{"compound": "Al3AsSb2", "space_group": "No. 115", "system": "+1.5% uniaxial strain along [001]", "method": "GGA-PBE", "mean electron mass [m_e]": 0.10}
{"compound": "CuPt-ordered GaP0.5As0.5", "lab value": "GaP0.5As0.5 (alloy, F-43m): band gap = 2.0 eV (300 K)", "method": "GW (G0W0 from PBEsol)", "theoretical band gap [eV]": 1.79}
{"compound": "AlGa6P3As4", "space_group": "No. 160", "method": "RPBE", "remark": "doubtful: it includes the strain energy of another functional's geometry", "energy of formation [eV/atom]": -0.38}
{"compound": "TiO2-II", "space_group": "No. 60", "system": "+1.6% uniaxial strain along [001]", "lab value": "TiO2 (Pbcn): a = 4.531, b = 5.501, c = 4.906 Å (powder, on the paper's own axes); unstrained TiO2 (columbite TiO2-II, Pbcn): density = 4.33 g/cm³", "method": "GGA-PBE", "lattice constant a [Å]": 4.553, "lattice constant b [Å]": 5.553, "lattice constant c [Å]": 5.010, "density [g/cm³]": 4.188, "mean distance to the nearest neighbour [Å]": 1.884, "shortest distance from Ti to its first shell of neighbours [Å]": 1.884}
{"compound": "Al4TeSe2S", "space_group": "No. 156", "method": "PET-OMat-S+D3(BJ) (machine-learned potential)", "energy of formation [eV/atom]": -0.58}
{"compound": "L12 SnPt3", "space_group": "No. 221", "lab value": "volume = 16.00 Å³/atom (diffraction)", "method": "r²SCAN", "volume [Å³/atom]": 16.4}
{"compound": "Fe4V", "space_group": "No. 69", "method": "r²SCAN+rVV10", "remark": "doubtful", "density of states within about 0.2 eV of the Fermi level [states/eV per atom]": 0.679, "spin polarisation near the Fermi level [%]": -2.44, "largest spin moment on one atom [μB]": 2.575}
{"compound": "MnBr2", "space_group": "No. 12", "system": "+1.5% shear strain between [010] and [001]", "lab value": "unstrained MnBr2 (trigonal, P-3m1): ordered moment = 5 μB (for Mn, 1.35 K)", "method": "LDA", "largest spin moment on one atom [μB]": 4.691, "energy relative to the unstrained cell [meV/atom]": 0.132, "shear stress [GPa]": 0.116}
{"compound": "CoBC", "space_group": "No. 187", "method": "GGA-PBEsol", "volume [Å³/atom]": 7.5}
{"compound": "Mn2P2S3Se3", "space_group": "No. 146", "system": "+1% biaxial strain in the (0001) plane", "lab value": "unstrained MnPS1.5Se1.5 (alloy, layered rhombohedral, MnPSe3 type, R-3): ordered moment = 4.37 μB (for Mn, 15 K, neutron magnetic PDF)", "method": "vdW-DF-cx", "largest spin moment on one atom [μB]": 4.238}
{"compound": "GeSiN2O", "space_group": "No. 4", "system": "+1.5% biaxial strain in the (010) plane, other dimensions held", "method": "HSE06@PBE", "theoretical smallest direct gap [eV]": 5.129}
{"compound": "ordered Cd0.25Zn0.75O", "space_group": "No. 38", "method": "rSCAN", "hole mass (harmonic mean over directions) [m_e]": 0.406}
{"compound": "2H-SiC", "system": "-1.2% uniaxial strain along [1-100]", "method": "EDIP (force field)", "energy relative to the unstrained cell [meV/atom]": 1.842, "uniaxial stress, positive in tension [GPa]": -4.707}
{"compound": "Be2KBO3F2", "space_group": "No. 155", "system": "at 20 GPa", "method": "LDA", "hole mass (harmonic mean over directions) [m_e]": 1.852}
{"compound": "Fe4HfY", "space_group": "No. 216", "system": "no spin", "method": "GGA-PBEsol", "volume [Å³/atom]": 13.7}
{"compound": "ordered W0.25Mo0.75S2", "space_group": "No. 187", "system": "+1% biaxial strain in the (0001) plane", "method": "optB88-vdW", "remark": "doubtful", "mean electron mass [m_e]": 0.66}
{"compound": "Ti6TaVC4", "space_group": "Cm", "system": "at 3 GPa", "method": "LDA", "density of states within about 0.4 eV of the Fermi level [states/eV per atom]": 0.656}
{"compound": "PtRb2I6", "space_group": "No. 225", "system": "-3% biaxial strain in the (001) plane", "method": "GGA-PBEsol", "remark": "doubtful: the smearing may have much effect on the result", "lowest optical phonon at the zone centre (negative if imaginary) [cm⁻¹]": -28.74}
{"compound": "ordered GeS0.5Se0.5", "system": "isolated sheet, +0.5% biaxial strain in its plane", "method": "GGA-PBEsol", "remark": "without LO-TO splitting", "top optical phonon [cm-1]": 313}
{"compound": "Zn3CdF8", "space_group": "Pm-3m", "method": "revPBE+D3(BJ)", "theoretical band gap [eV]": 3.15}
{"compound": "Pt7Sb", "space_group": "No. 225", "method": "PET-OMat-S (machine-learned potential)", "longitudinal speed of sound in a polycrystal [km/s]": 3.592, "transverse speed of sound in a polycrystal [km/s]": 1.288, "elastic Debye temperature [K]": 172.1}
{"compound": "ordered Ge0.5Sn0.5O2", "space_group": "No. 216", "method": "HSE", "theoretical smallest direct gap [eV]": 3.682}
{"compound": "Al3PAs2", "space_group": "No. 44", "system": "+1% uniaxial strain along [010]", "method": "PBEsol+SOC", "mean electron mass [m_e]": 0.32}
{"compound": "ordered CdSe0.5S0.5", "space_group": "No. 115", "system": "-0.75% biaxial strain in the (001) plane", "method": "GGA-PBE", "remark": "without LO-TO splitting", "top optical phonon [cm-1]": 240}